rhombohedral AuAgCl6 (R-3, rhombohedral), -0.5% biaxial strain in the (0001) plane
functional: r2SCAN
lowest optical phonon at the zone centre (negative if imaginary): 72.27 cm⁻¹

triclinic Ti2SnS5Te (P1, triclinic)
functional: HSE06+D3(BJ)
theoretical band gap: 0.5 eV

tetragonal Nb3CuAg (I4mm, tetragonal)
functional: r²SCAN+D3(BJ)-ATM
volume: 17 Å³ per atom

rhombohedral Ba2CuZn (R3m, rhombohedral), at 3 GPa
functional: PBEsol
density of states within about 0.2 eV of the Fermi level: 0.846 states/eV per atom
mean Fermi velocity: 3.837 10⁵ m/s

monoclinic IBr (iodine monobromide) (P21/c, monoclinic)
functional: HSE06+D3(BJ)
remark: doubtful: it relaxed to a cell whose proportions differ from the given one's by over 8%
theoretical band gap: 2.6 eV

tetragonal Fr2NbSeBr5 (I4mm, tetragonal)
functional: r²SCAN+D3(BJ)-ATM
formation energy: -1.6 eV per atom

orthorhombic CaMg2PdPt (Cmcm, orthorhombic)
functional: PBEsol
remark: without LO-TO splitting
highest zone-center phonon frequency: 337 cm⁻¹

tetragonal Rb2CaMgAs2 (P-4m2, tetragonal)
functional: LDA
volume: 30 Å³ per atom

orthorhombic Al3InP3Sb (Pmm2, orthorhombic)
functional: GFN1-xTB (tight binding)
volume: 23 Å³ per atom

Sc2CoNi5B4 (Cmmm)
functional: PBEsol
volume: 10 Å³ per atom

orthorhombic Mo3B4 (Immm, orthorhombic)
functional: r²SCAN-L
theoretical band gap: 0.0 eV

trigonal Ca3Ga3Ge2SbO14 (P321, trigonal)
functional: r2SCAN
remark: doubtful
hole mass (harmonic mean over directions): 4.443 m_e

tetragonal Cs2MoF5 (P4/mmm, tetragonal), +1.5% biaxial strain in the (001) plane
functional: HSE06
remark: not the ground state
lattice constant a: 6.857 Å
lattice constant c: 4.156 Å
density: 3.881 g/cm³
mean distance to the nearest neighbour: 2.337 Å
shortest distance from F to its first shell of neighbours: 2.037 Å
longest distance from F to its first shell of neighbours: 2.078 Å

ZrRh (Cmcm)
functional: PBEsol
volume: 18 Å³ per atom
observed: ZrRh (Pm-3m): volume 17.89 Å³/atom (diffraction)

PbLa2TiO6 (R-3)
functional: r²SCAN+rVV10
remark: doubtful
hole mass (harmonic mean over directions): 0.810 m_e

tetragonal Nb2Ge (P4/nmm, tetragonal)
functional: r2SCAN
density of states within about 0.2 eV of the Fermi level: 0.510 states/eV per atom
Drude plasma energy (mean over directions): 4.428 eV
Drude plasma energy (in the basal plane): 4.771 eV
Drude plasma energy (along c): 3.645 eV
resistivity times mean free path, ρλ (mean over directions): 13.57 10⁻¹⁶ Ω m²
resistivity times mean free path, ρλ (in the basal plane): 12.41 10⁻¹⁶ Ω m²

tetragonal NbV2Pd3 (P4/mmm, tetragonal)
functional: MACE-MPA-0 (machine-learned potential)
elastic constant C44: 108.6 GPa
Poisson's ratio (Hill average): 0.318
longitudinal speed of sound in a polycrystal: 5.514 km/s
transverse speed of sound in a polycrystal: 2.848 km/s
elastic Debye temperature: 385.7 K

rhombohedral InAl4AsSb4 (R3m, rhombohedral)
functional: SOGGA
remark: without LO-TO splitting
highest zone-center phonon frequency: 351 cm⁻¹

LuCr2Si2 (I4/mmm)
functional: PET-OMat-S (machine-learned potential)
lowest optical phonon at the zone centre (negative if imaginary): 58.18 cm⁻¹

tetragonal Sr2ScTaO6 (P4/mmm, tetragonal), on the lattice of Ba2ScTaO6
functional: HSEsol
theoretical band gap: 4.4 eV

rhombohedral RbTlSe (R3m, rhombohedral)
functional: MS0
theoretical smallest direct gap: 2.003 eV

tetragonal TaPd2 (I4/mmm, tetragonal)
functional: MACE-MPA-0 (machine-learned potential)
remark: without LO-TO splitting
highest zone-center phonon frequency: 209 cm⁻¹

delafossite silver aluminate (R-3m, rhombohedral), -1.5% uniaxial strain along [1-100]
functional: SOGGA11-X
theoretical smallest direct gap: 6.260 eV

hexagonal RbAgS (P-6m2, hexagonal)
functional: r2SCAN
lowest optical phonon at the zone centre (negative if imaginary): 78.18 cm⁻¹